Au2HfCl4F2 in Fmmm
functional: DFT-HSE06
calculated VBM–CBM gap: 1.8 eV

greenockite (CdS)
functional: DFT-PBE
cell volume per atom: 26 Å³ per atom
experiment: volume 25.12 Å³/atom (diffraction)

intermetallic Y3Rh in Pnma
functional: DFT-r2SCAN
magnetization M: 0.1 μB/atom

thallium nickel selenide TlNi2Se2 in I4/mmm
functional: DFT-PBE
cell volume per atom: 21 Å³ per atom
experiment: volume 20.04 Å³/atom (diffraction)

cesium potassium thallium chloride Cs2KTlCl6 in Fm-3m
functional: HSEsol
calculated minimum vertical gap between the valence and conduction bands: 3.87 eV
calculated Eg (with SOC): 3.80 eV
calculated density: 3.60 g/cc
decomposition energy (negative if stable): 12 meV/atom

lithium manganese iron oxide Li3Mn2Fe3O8 in P2
functional: DFT-r2SCAN
remark: the magnetic order is undecided
maximum magnetic moment on an individual atom: 3.98 Bohr magnetons
saturation magnetisation μ_0M_s: 0.00 T

calcium magnesium nickel oxide CaMg2NiO4 in P4/mmm
functional: DFT-PBE
formation energy from the elements: -2.1 eV atom⁻¹

lutetium manganese silicide LuMn2Si2 in I4/mmm
functional: DFT-r2SCAN
calculated density: 7.45 g/cc
decomposition energy (negative if stable): -49 meV/atom
energy of cohesion: 4.64 eV atom⁻¹
N(EF): 0.37 per eV per atom

cesium protactinium selenide CsPaSe3 in P63/mmc
functional: r2SCAN+rVV10
calculated density: 5.65 g/cc
decomposition energy (negative if stable): 16 meV/atom
energy of cohesion: 4.77 eV atom⁻¹

manganese zinc tin arsenide MnZnSn2As4 in I-4, double counting: following, kelvin: 600
functional: PBEsol+DMFT at 600 K, paramagnetic
largest long-lived local moment along one axis in paramagnetic DMFT: 4.7 Bohr magnetons
largest unscreened (instantaneous) local moment along one axis within DMFT: 4.70 Bohr magnetons

titanium rhodium phosphide TiRhP in F-43m
functional: DFT-r2SCAN
magnetization M: 0.0 μB/atom

PrRu2Zn2B in P4/mmm
functional: DFT-PBE
remark: 4f moments left out
magnetization M: 0.0 μB/atom

LiCaNiF6 in C2/c, element: Li
functional: DFT-r2SCAN
hull distance of the fully Li-depleted structure: 7 meV/atom

LiMn2Ti3O8 in R3m
functional: DFT-r2SCAN
maximum magnetic moment on an individual atom: 4.07 Bohr magnetons
saturation magnetisation μ_0M_s: 0.00 T
magnitude of the spin polarisation of the Fermi-level density of states: 0.0 %
FM stabilisation energy against the most favourable competing order: -17 meV per magnetic atom

Fe3Ni in P42/mmc
functional: DFT-r2SCAN
calculated VBM–CBM gap: 0.0 eV

Cu2AsP3 in P-1
functional: DFT-r2SCAN
remark: the crystal is unstable
energy liberated on incorporation of O2: 5.83 eV per molecule

YTeBr in Pmmn, gap: HSE06
functional: the Bethe-Salpeter equation (on r2SCAN's bands)
singlet–triplet energy gap ΔEST: 25.3 meV

yttrium magnesium germanide Y2MgGe2 in P4/mbm
functional: DFT-r2SCAN
formation energy from the elements: -0.9 eV atom⁻¹

manganese palladium arsenide MnPdAs in P4/nmm, double counting: fixed, kelvin: 600
functional: PBEsol+DMFT at 600 K with a fixed double counting
smaller of the magnetic-ion shares of the valence and conduction band edge states in DMFT, taken as 0 when no gap exists or a wide band sets it: 0.0 %

scandium nickel silicide Sc2NiSi2 in Immm
functional: DFT-PBE
formation energy from the elements: -0.8 eV atom⁻¹

lithium lanthanum bismuth oxide LiLa2BiO6 in P21/c
functional: DFT-PBE
cell volume per atom: 14 Å³ per atom

intermetallic V6GaAl in Pm-3
functional: DFT-PBE
calculated density: 6.06 g/cc
decomposition energy (negative if stable): 1 meV/atom
energy of cohesion: 4.95 eV atom⁻¹
N(EF): 1.94 per eV per atom

intermetallic Mn2Fe2PtZn in P4/nmm
functional: DFT-r2SCAN
maximum magnetic moment on an individual atom: 3.80 Bohr magnetons
saturation magnetisation μ_0M_s: 0.00 T
magnitude of the spin polarisation of the Fermi-level density of states: 0.0 %
FM stabilisation energy against the most favourable competing order: -153 meV per magnetic atom

intermetallic Na7Li in P-6m2
functional: DFT-r2SCAN
magnetization M: 0.0 μB/atom

LaPtH5 in P21
functional: DFT-r2SCAN
formation energy from the elements: -0.5 eV atom⁻¹

BiSb in Pnma
functional: r2SCAN+D4
calculated density: 8.23 g/cc
decomposition energy (negative if stable): 45 meV/atom
experiment: BiSb (R-3m): density 8.392 g/cm³ (284.15 K, specific gravity of Bi-Sb alloy)

rubidium sodium hafnium telluride RbNaHfTe3 in C2/c
functional: DFT-HSE06
calculated VBM–CBM gap: 1.6 eV

Sr3NiH2O3 in P4/mmm, double counting: following, kelvin: 600
functional: PBEsol+DMFT at 600 K
smaller of the magnetic-ion shares of the valence and conduction band edge states in DMFT, taken as 0 when no gap exists or a wide band sets it: 0.0 %

Al3BC3 in P63/m
functional: DFT-r2SCAN
magnetization M: 0.0 μB/atom

Eu3Ta2O3N4 in I4/mmm
functional: DFT-PBE
shear modulus G: 84 GPa
Young modulus: 215 GPa

thallium bismuth selenide TlBiSe2 in R-3m
functional: r2SCAN+rVV10
calculated density: 8.05 g/cc
decomposition energy (negative if stable): -61 meV/atom
energy of cohesion: 3.08 eV atom⁻¹

NdVO3 in Pnma
functional: r2SCAN+U
remark: 4f moments left out
maximum magnetic moment on an individual atom: 1.48 Bohr magnetons
saturation magnetisation μ_0M_s: 0.00 T
FM stabilisation energy against the most favourable competing order: -16 meV per magnetic atom